First-principles data

When the anti-CdCl2-type Cs₂O (112̄0) surface (10.3 Å thick layer) is calculated with PBE0@PBE, the calculated E_g (direct) is 2.825 eV. When bulk Cs2O (R-3m) is measured, the smallest direct gap is 2.2 eV (powder, 4.2 K, optical absorption).
When Sb2STe2 [P2/m] is calculated with SG4 (remark: doubtful: the gap is so narrow that the bands may be crossed or inverted), the calculated E_g (direct) is 0.262 eV.
When the point defect Mn_Au in Au₂BiRb₄Sb [Amm2] (sublattice concentration 1/8) is calculated with r²SCAN, the energy of substitution is 1.21 eV.
We ran optB88-vdW on the (10-11) surface of SrMn2F6 [P-31m] (3.5 Å film) and found that its electron affinity is 2.34 eV.